Computed values

Formula; Symmetry; Case; Method; Remark; Calculated energy band gap [eV]; experiment
NbTaSn₂O₇; Cm; under uniaxial strain of +3% in the [001] direction, other dimensions fixed; optB86b-vdW; -; 1.92; -
CrYF₆; R3̄; under biaxial strain of -3% in the (0001) plane; HSE; -; 5.79; -
ordered Li₀.₅Na₀.₅GaS₂; I4̄; -; evGW@r2SCAN; -; 5.24; -
NbHfLuO₆; P3̄1c; -; GGA-PBEsol; -; 3.48; -
SrHN; Cmcm; -; EV93; -; 1.91; -
germanium selenide; P1̄; -; r2SCAN+D3(BJ); -; 0.00; GeSe (orthorhombic, Pnma): band gap = 1.16 eV
lithium metasilicate; Cc; -; HSE; -; 7.14; -
Be₂CdRbCsO₄; Cm; -; DD-RSH-CAM; -; 5.60; -
GaIn₂P₃; I4̄m2; under 4 GPa pressure; mTASK; -; 2.28; -
hexagonal close-packed zinc; -; -; N12; -; 0.00; band gap = 0 eV (a metal, no gap)
PdRb₂H₂; I4/mmm; cell parameters taken from Cs₂PdH₂; GGA-PBEsol; -; 1.04; -
Nb4V2CN5; P3m1; -; mBEEF; -; 0.00; -
InGaOs; I4mm; -; r2SCAN+rVV10; -; 0.00; -
HgGa4Sb4Te; R3m; +2% uniaxial strain along [11-20], other dimensions held; B3PW91; -; 0.47; -
Ti₂LaKO₆; Imm2; -; GW (G₀W₀@PBEsol); -; 3.57; -
ordered Mg₀.₅Cd₀.₅SnPAs; P1; -1.5% strain applied along the [100] axis; HSEsol; -; 1.29; -
SrPbF6; Fm-3m; on the lattice of SrThF6; AM05+SOC; -; 3.41; -
AlZnPSe; R3m; +2.4% biaxial strain in (0001), no Poisson relaxation; r²SCAN; -; 2.37; -
Al₂InN₃; Imm2; under biaxial strain of +2.4% in the (001) plane; r²SCAN; -; 2.27; -
CsKPF6; P3m1; -; LDA; doubtful: it relaxed to a cell whose proportions differ from the given one's by over 8%; 0.00; -
ordered SnS₀.₈Te₀.₂; R3̄m; -; HSE; -; 0.00; -
HgCN2; R-3m; on the lattice of CdCN2; PBEsol0; -; 2.49; -
CrBaO₃; Pm3̄m; cell parameters taken from BaMoO₃; r2SCAN+SOC; -; 0.00; -
CsScW2O8; P-3m1; -; HSE; -; 5.80; -
Mg2Y6Ga3Si; I4mm; -; rev-vdW-DF2; -; 0.00; -
Sc2TeS; P63/mmc; -2.4% biaxial strain in the (0001) plane; HSE; -; 0.00; -
ZnNaP; P6₃/mmc; -; QSGW; -; 2.51; -
strontium stannate; Imma; under +0.75% shear between [010] and [100]; GGA-PBEsol; -; 1.91; unstrained SrSnO3 (Pnma): band gap = 3.9 eV (powder, 295 K, UV-Vis-NIR reflectance)
CrV₂Nb₃; Cmmm; under biaxial strain of +3.6% in the (001) plane; optB88-vdW; -; 0.00; -
AgRhTe₄; P2/m; -; HSE; -; 0.00; -
Al₂MgZn₂; I4/mmm; -; HISS; -; 0.00; -
RbAgAsCl6; C2; on the lattice of KAgAsCl6; HSE; -; 0.00; -